## Co, slab cut parallel to the (110) plane, ≈8 Å thick, Co → Cu substitution at the outermost Co sites
r²SCAN results
work function: 4.42 eV

## Al2AsB2In4Sb7 (No. 38)
r²SCAN results
energy of formation: 0.00 eV/atom

## RuPdZnPb (P4mm), (110) surface, 11.4 Å film
r2SCAN+SOC results
calculated band gap: 0.00 eV

## (10-10)-oriented wurtzite InP surface, 7.1 Å thick film
HSE06@PBE results
calculated smallest direct gap: 1.904 eV
experiment: InP (P63mc): band gap = 1.42 eV (nanostructure, 300 K, photoluminescence)

## (010)-oriented NbW2 surface (No. 65), 4.5 Å thick film
RPBE results
density of states within about 0.2 eV of the Fermi level: 1.088 states/eV per atom

## (11-20)-oriented ferroelectric LiO3Ta surface (No. 161), 7.8 Å thick film
r2SCAN+rVV10 results
ionization energy: 7.34 eV

## SSe3W2 (No. 187), neutral Se-on-S antisite (Se_S), 36-atom cell, μi = μi(pure element)
PET-OMAD-S (machine-learned potential) results
remark: doubtful: it includes the strain energy of another functional's geometry
defect formation energy: 0.38 eV

## (11-20)-oriented HgKSb surface (No. 194), 9.6 Å thick film
MACE-MPA-0 (machine-learned potential) results
surface energy: 0.34 J/m2

## rhodochrosite (CMnO3)
LDA results
largest spin moment on one atom: 4.743 μB
experiment: ordered moment = 5 μB (calcite, for Mn)

## (11-20)-oriented N2NaTa surface (No. 166), 4.7 Å thick film
r²SCAN results
mean distance to the nearest neighbour: 2.126 Å
distance between the film's outermost nuclei: 3.499 Å
shortest distance between two atoms: 1.964 Å

## Fe8TiW3 (No. 156)
GGA-PBEsol results
density of states within about 0.4 eV of the Fermi level: 1.355 states/eV per atom

## CoCu3 (No. 63)
MACE-MPA-0 (machine-learned potential) results
volume: 11.8 Å³/atom

## PtSe2, Se-site I (I_Se) in a sheet, 1 out of 24
GGA-PBEsol results
remark: doubtful
work function: 4.52 eV

## (10-10)-oriented GaInO3 II surface, 8.6 Å thick film
GGA-PBEsol results
surface energy: 1.01 J/m2

## AlB3P2Sb2 (No. 35), P-site Si (Si_P), 1 out of 8
GGA-PBEsol results
substitution energy: 0.54 eV

## Bi2Sb2SeTe5 (Pm), sheet, 2 layers
PBE+D3(BJ) results
mean electron mass: 0.09 m_e